First-principles data

Ta2BP, (11-20) film, thickness ≈ 8 Å, indices referred to the ordered cell by r2SCAN+SOC -> vacuum work function 4.41 eV
Na3As-type sodium phosphide, substitutional Te impurity at the P site, 1 of 6 replaced by RPBE (remark: doubtful) -> energy of substitution -0.73 eV
CdNiS2 (P3m1) by LDA (remark: doubtful: it includes the strain energy of another functional's geometry) -> enthalpy of formation -0.35 eV per atom
niobium disulphide(001) surface (I41/amd), 11.9 Å thick by PBEsol -> surface energy γ 0.61 J/m²
aluminum arsenide(110) surface, 8.1 Å thick by PBEsol+D3 -> conduction band minimum below the vacuum level 4.18 eV; vs experimental value: AlAs (F-43m): electron affinity = 3.5 eV (300 K)
ordered Mg0.5Zn0.5O (R-3m) by PBEsol -> volume per atom 9.5 Å3/atom
SnCuO2 (P4mm), sheet, 1 layer by r2SCAN (remark: doubtful) -> average DOS within approximately ±0.2 eV of the Fermi level 0.226 states/eV per atom
YNbPd(110) surface (I4mm), 9.1 Å thick by PET-OMat-S (machine-learned potential) -> surface energy γ 1.12 J/m²
AlN (P-6m2), sheet, 3 layers by PBE -> theoretical lowest direct bandgap 3.142 eV; vs experimental value: AlN (F-43m): smallest direct gap = 5.93 eV (film, spectroscopic ellipsometry)
TaInS2 (P3m1), P substituting for S, 1 in 18 by PBE -> average DOS within approximately ±0.4 eV of the Fermi level 0.351 states/eV per atom
BiSb3Te5Se, sheet by PBEsol -> mean nearest-neighbor separation 2.941 Å, thickness between the outermost atoms 7.488 Å, unit cell dimension a 4.221 Å, lattice parameter b 7.324 Å, mean separation ⟨d⟩ between tellurium and its 3 closest neighbors 3.055 Å, mean separation ⟨d⟩ between selenium and its 3 closest neighbors 2.804 Å
CdHgZn2S4(11-20) surface (P3m1), 7.9 Å thick by PBEsol -> theoretical lowest direct bandgap 1.764 eV
CoNiAl(11-20) surface (P3m1), 5.2 Å thick by PBE -> average DOS within approximately ±0.2 eV of the Fermi level 1.131 states/eV per atom, electron spin polarization in an energy window around E_F -59.09 %, largest atomic spin magnetic moment 1.613 μ_B
InGaMgO4 (R3m), neutral vacant Mg site, 28 atoms/cell by r2SCAN -> theoretical largest E_g near the Fermi energy 2.008 eV, theoretical highest occupied to lowest unoccupied eigenvalue gap 0.193 eV
Ta2VMn3Sn2 (Amm2) by PBEsol -> volume per atom 15.5 Å3/atom
CoB (Pnma), (100) surface, 10.2 Å film by vdW-DF-cx (remark: doubtful: it includes the strain energy of another functional's geometry) -> surface energy γ 3.80 J/m²